Calculated properties

orthorhombic TiAlRu (space group Pmma) by SCAN+rVV10 → volume 14.8 Å³ per atom
monoclinic Li$_{5}$PO$_{5}$ (space group C2/m) by MACE-MPA-0 (machine-learned potential) → volume 8.5 Å³ per atom
cubic LaOH (space group F$\bar{4}$3m) by PBEsol+D3(BJ) → volume 14.5 Å³ per atom
tetragonal FePd$_{2}$Ni$_{5}$ (space group I4/mmm), P = 1.5 GPa by PET-OMat-S (machine-learned potential) → volume 12.0 Å³ per atom
ullmannite-type IrBiSe, under uniaxial strain of -1.6% in the [111] direction by r2SCAN → volume 21.2 Å³ per atom
Ir5Ni2Ge4 (space group P3m1) by r2SCAN → volume 14.5 Å³ per atom
hexagonal TiZnCu (space group P6/mmm) by PET-OMAD-S (machine-learned potential) → volume 13.5 Å³ per atom
TiWMn (space group I4mm), +2% biaxial strain in the (110) plane by SevenNet-0 (machine-learned potential) → volume 14.4 Å³ per atom
orthorhombic TiCrSb (space group Pnma) by PBEsol → volume 16.9 Å³ per atom
tetragonal O (space group I4/mmm), P = 6 GPa by rev-vdW-DF2 → volume 9.3 Å³ per atom
Cr3Si-type Nb$_{3}$Al, P = 1.5 GPa by HSE06 → volume 17.1 Å³ per atom
triclinic Cd$_{2}$ZnC$_{10}$N$_{4}$O$_{8}$H$_{14}$Cl$_{4}$ (space group P$\bar{1}$) by PBEsol+U → volume 12.0 Å³ per atom
monoclinic TaCr$_{2}$Mo$_{8}$ (space group C2/m) by SevenNet-l3i5 (machine-learned potential) → volume 15.4 Å³ per atom
layered perovskite Sr$_{2}$VO$_{4}$ by r2SCAN → volume 13.1 Å³ per atom [observed: volume 13.22 Å³/atom (diffraction)]
monoclinic Na$_{2}$YBiTe$_{4}$ (space group P2/m) by HSE06 → volume 32.2 Å³ per atom
monoclinic Rb$_{2}$K$_{2}$AuBr$_{2}$Cl (space group P2/m) by r2SCAN → volume 37.9 Å³ per atom
Sc6Zn5Si (space group Cmmm) by LDA → volume 17.0 Å³ per atom
IrMoO5 (space group Amm2) by r2SCAN → volume 13.1 Å³ per atom
triclinic AgSb$_{2}$F$_{12}$ (space group P$\bar{1}$), +1.6% isotropic strain within the (001) plane by rVV10 → volume 14.7 Å³ per atom [observed: unstrained AgSb2F12 (P-1): volume 14.65 Å³/atom (diffraction)]
tetragonal SrMgPd$_{2}$Cd (space group I$\bar{4}$m2) by LDA → volume 21.0 Å³ per atom
trigonal KNiRhCl$_{6}$ (space group P$\bar{3}$1m) by PBEsol → volume 25.2 Å³ per atom
monoclinic KRuO$_{3}$ (space group P2$_{1}$/c), -0.5% isotropic strain within the (001) plane by PBEsol (remark: doubtful: the cell isn't fully relaxed) → volume 19.6 Å³ per atom
monoclinic RbCrSe$_{2}$ (space group C2/c) by SevenNet-0 (machine-learned potential) → volume 33.1 Å³ per atom
monoclinic ordered Hf$_{2.5}$Zr$_{0.5}$C$_{2}$N (space group C2/m) by r2SCAN → volume 12.3 Å³ per atom